Calculated properties

- Hg2Mg2S3Te in P4mm, #99, on the lattice of Hg2Cd2S3Te: PBEsol density of states within about 0.2 eV of the Fermi level 0.188 states/eV per atom
- NiO in I4/mmm, #139: PBEsol (remark: not the ground state) density of states within about 0.4 eV of the Fermi level 0.862 states/eV per atom, spin polarisation near the Fermi level -20.32 %, largest spin moment on one atom 1.004 μB [experiment: NiO (Fm-3m): ordered moment 2 μB (for Ni, bulk)]
- C20H14P2O2 in P-1, #2: rVV10 density 1.496 g/cm³, mean distance to the nearest neighbour 1.181 Å, lattice constant a 7.548 Å, lattice constant b 8.968 Å, lattice constant c 12.69 Å, mean distance from the P site to its 2 nearest neighbours 1.756 Å
- Sb3Ga3P2As4 in P3m1: PBEsol density 4.890 g/cm³, mean distance to the nearest neighbour 2.507 Å, lattice constant a 3.929 Å, lattice constant c 23.78 Å, mean distance from the Sb site to its 4 nearest neighbours 2.800 Å
- IrCo3Ag3Cu in P-4m2: PET-OMat-S (machine-learned potential) (remark: without LO-TO splitting) highest zone-center phonon 228 cm-1
- LiO2Br in P42/ncm, -1.2% biaxial strain in the (001) plane: rev-vdW-DF2 calculated band gap 1.16 eV
- YAg in Cmcm, #63: SCAN+rVV10 volume 24.0 Å³/atom [experiment: YAg (Pm-3m): volume 23.70 Å³/atom (diffraction)]
- HfTiAg10 in I4/mmm, #139, +1% uniaxial strain along [001]: HSE06 density of states within about 0.4 eV of the Fermi level 0.472 states/eV per atom, energy relative to the unstrained cell 0.391 meV/atom, uniaxial stress, positive in tension 0.577 GPa